{"formula": "SnHg2Se4", "sg": "No. 82", "xc": "DD-r2SCANH with spin-orbit coupling", "DD-r²SCANH direct–fundamental gap difference Eg,dir − Eg [eV]": 0.00}
{"formula": "RhCoSr2O6", "sg": "No. 2", "xc": "r2SCAN+U", "maximum atomic magnetic moment μ_max [Bohr magnetons]": 2.88, "magnetization [T]": 0.03, "absolute spin polarisation at the Fermi level [%]": 20}
{"formula": "EuSrSe2", "sg": "No. 186", "xc": "r²SCAN", "maximum atomic magnetic moment μ_max [Bohr magnetons]": 6.87, "magnetization [T]": 0.67, "magnetic energy difference ΔE = E_other − EFM (lowest-energy other order) [meV per magnetic atom]": 0.0}
{"formula": "BaI2", "sg": "No. 64", "xc": "GGA-PBE", "density ρ [g/cm³]": 3.61, "formation energy with respect to competing phases [meV per atom]": 31, "atomization energy per atom [eV atom⁻¹]": 3.30, "experiment": "BaI2 (C23, Pnma): density = 5.15 g/cm³; BaI2 (Pnma): cohesive energy = 236.3 kcal/mol, or 3.416 eV per atom"}
{"formula": "AlMgLu", "sg": "No. 74", "xc": "GGA-PBE", "calculated E_gap [eV]": 0.0}
{"formula": "RbMnSb", "sg": "P4/nmm", "xc": "r2SCAN+rVV10", "density ρ [g/cm³]": 4.68, "atomization energy per atom [eV atom⁻¹]": 2.89}
{"formula": "TiB4O8", "sg": "No. 121", "xc": "HSE", "calculated smallest valence-to-conduction band separation at the same k-point [eV]": 6.02, "density ρ [g/cm³]": 1.81}
{"formula": "K2P4O11", "sg": "No. 5", "xc": "r²SCAN", "calculated E_gap [eV]": 6.2}
{"formula": "PbZrF8", "sg": "P422", "xc": "r²SCAN", "density ρ [g/cm³]": 6.59, "formation energy with respect to competing phases [meV per atom]": 74, "atomization energy per atom [eV atom⁻¹]": 4.53}
{"formula": "CrYbTeO6", "sg": "No. 18", "xc": "r2SCAN+U", "maximum atomic magnetic moment μ_max [Bohr magnetons]": 2.43, "magnetization [T]": 0.00}
{"formula": "TiMnF8", "sg": "No. 44", "case": "element: Li", "xc": "r2SCAN+U", "calculated bandgap of the Li-filled structure [eV]": 2.71}
{"formula": "Au2RbCsCl6", "sg": "No. 119", "xc": "HSE", "calculated smallest valence-to-conduction band separation at the same k-point [eV]": 0.98}
{"formula": "PtK2Sb2", "sg": "No. 63", "xc": "r2SCAN+rVV10", "average volume per atom [Å³/atom]": 32}
{"formula": "chalcopyrite CdSnP2", "sg": "I-42d", "xc": "r2SCAN+rVV10", "bulk modulus [GPa]": 67}
{"formula": "ReMoRbAs2", "sg": "No. 38", "xc": "HSE", "calculated smallest valence-to-conduction band separation at the same k-point [eV]": 0.67}
{"formula": "BaCuNpS3", "sg": "Cmcm", "xc": "r²SCAN", "enthalpy of formation [eV atom⁻¹]": -1.9}
{"formula": "NbS4", "sg": "No. 15", "xc": "HSEsol", "average volume per atom [Å³/atom]": 24}
{"formula": "Nb4Na2O11", "sg": "No. 8", "xc": "the RPA on the volume (on PBEsol's orbitals)", "V_RPA [Å³/atom]": 11.76, "experiment": "Nb4Na2O11 (C2/c): volume = 12.01 Å³/atom (diffraction)"}
{"formula": "MgRb2SiS4", "sg": "No. 82", "xc": "HSE", "calculated smallest valence-to-conduction band separation at the same k-point [eV]": 4.72}
{"formula": "zircon-type PaSiO4", "xc": "HSE", "calculated E_gap [eV]": 2.4}
{"formula": "NbSeBr3", "sg": "P2/c", "xc": "r2SCAN+rVV10", "density ρ [g/cm³]": 4.83, "formation energy with respect to competing phases [meV per atom]": -5, "atomization energy per atom [eV atom⁻¹]": 3.77}
{"formula": "ZnBePd2", "sg": "No. 123", "xc": "r²SCAN", "average volume per atom [Å³/atom]": 13}
{"formula": "CrMnLi2O4", "sg": "No. 15", "xc": "HSE", "average volume per atom [Å³/atom]": 9}
{"formula": "InLuSe2", "sg": "No. 166", "xc": "HSE", "calculated E_gap [eV]": 1.0}